{"formula": "FeOCl", "sg": "P2/c, no. 13", "case": "uniaxially strained by +1% along [100]", "xc": "revTPSS", "maximum atom-resolved spin moment [Bohr magnetons]": 1.266}
{"formula": "TiSn2S6", "case": "ultrathin sheet", "xc": "RPBE", "IP [eV]": 6.31}
{"formula": "CuGeSb2Te5", "sg": "P3m1", "case": "-0.5% uniaxial strain along [1-100]", "xc": "vdW-DF-C09", "electronic density of states near the Fermi level (within about 0.2 eV) [states/eV per atom]": 0.454}
{"formula": "layered LiCoO2", "case": "(11-20)-plane biaxial strain: -1.5%", "xc": "DFT-PBEsol", "energy relative to the unstrained structure [meV/atom]": 4.092, "⟨σ∥⟩ (tension positive) [GPa]": -5.161}
{"formula": "MgPbCSe", "sg": "R3m, no. 160", "xc": "DFT-PBEsol", "electronic density of states near the Fermi level (within about 0.2 eV) [states/eV per atom]": 0.264, "Fermi velocity averaged over the Fermi surface [10⁵ m/s]": 2.686}
{"formula": "SnCdO2", "case": "ultrathin sheet", "xc": "PBE+SOC", "remark": "doubtful", "conduction band minimum below the vacuum level [eV]": 1.59}
{"formula": "Ti2NbTa2Si5", "sg": "R3m", "xc": "PBE+SOC", "electronic density of states near the Fermi level (within about 0.2 eV) [states/eV per atom]": 0.590}
{"formula": "Cd2SSe", "sg": "P3m1", "xc": "SevenNet-l3i5 (machine-learned potential)", "min. optical phonon freq. at Γ (imag. as negative) [cm^-1]": 38.76}
{"formula": "PtCoB2", "sg": "P21/m", "xc": "PET-OMat-S (machine-learned potential)", "ΔEf [eV per atom]": -0.10}
{"formula": "Rb2WCl6", "sg": "Fm-3m, no. 225", "case": "P = 1 GPa", "xc": "MACE-MPA-0 (machine-learned potential)", "average volume per atom [A^3/atom]": 28.4, "measured": "Rb2WCl6 (Fm-3m) at ambient pressure: volume 27.42 Å³/atom (293 K, diffraction)"}
{"formula": "HgSb4", "sg": "P21/c, no. 14", "xc": "SCAN", "computed lowest direct bandgap [eV]": 0.690}
{"formula": "PtNi5Ge2Si4", "sg": "Pm, no. 6", "case": "(010)-plane biaxial strain: -1.5%", "xc": "DFT-PBEsol", "unit cell dimension a [Å]": 5.615, "lattice parameter b [Å]": 3.380, "cell parameter along the c axis [Å]": 7.760, "crystal density [g cm⁻³]": 8.434, "average nearest-neighbour interatomic distance [Å]": 2.318, "smallest first-neighbour distance of silicon [Å]": 2.259}
{"formula": "WCoCuAl", "sg": "P4mm, no. 99", "xc": "revTPSS", "computed energy gap [eV]": 0.00}
{"formula": "MgZn5O6", "sg": "Cm, no. 8", "case": "(001)-plane biaxial strain: -0.8%", "xc": "SevenNet-l3i5 (machine-learned potential)", "average volume per atom [A^3/atom]": 12.3}
{"formula": "Cd2Zn3S5", "sg": "R3m, no. 160", "xc": "DFT-PBEsol", "computed energy gap [eV]": 1.35}
{"formula": "Ge5C3", "sg": "P-43m, no. 215", "xc": "DFT-PBEsol", "remark": "without LO-TO splitting", "highest-frequency Γ mode without LO–TO splitting [cm^-1]": 609}
{"formula": "Li4AsH", "sg": "I41/a, no. 88", "case": "uniaxially strained by -1.5% along [001]", "xc": "AM05", "computed lowest direct bandgap [eV]": 1.409}
{"formula": "Sc2Hf2Al3", "sg": "P6/mmm, no. 191", "xc": "DFT-PBEsol", "computed energy gap [eV]": 0.00}
{"formula": "Bi-IV", "xc": "DFT-r2SCAN", "remark": "doubtful: it includes the strain energy of another functional's geometry", "relative total energy (C2/m phase taken as zero) [meV/atom]": 64.97}
{"formula": "Sn2Si3", "sg": "Cm, no. 8", "xc": "DFT-PBEsol", "min. optical phonon freq. at Γ (imag. as negative) [cm^-1]": 58.55}
{"formula": "KInP2S7", "sg": "C2, no. 5", "case": "(001)-plane biaxial strain: -0.75%", "xc": "DFT-PBEsol", "me* [m_0]": 1.22}
{"formula": "NbMoIr6", "sg": "P-6m2, no. 187", "xc": "WC", "electronic density of states near the Fermi level (within about 0.2 eV) [states/eV per atom]": 0.484}
{"formula": "TiSiC2", "sg": "R3m, no. 160", "xc": "DFT-PBEsol", "remark": "doubtful", "me* [m_0]": 0.82}
{"formula": "La2Ni4Zn3Ge3", "sg": "P6/mmm, no. 191", "case": "(0001)-plane biaxial strain: +1.2%", "xc": "DFT-PBEsol", "average volume per atom [A^3/atom]": 16.2}